Benchmark for KEu2Si4O10F (P21/c)

Volume. Calculations give 14.42 Å³/atom with r2SCAN meta-GGA. Experiment gives 14.60 Å³/atom (diffraction).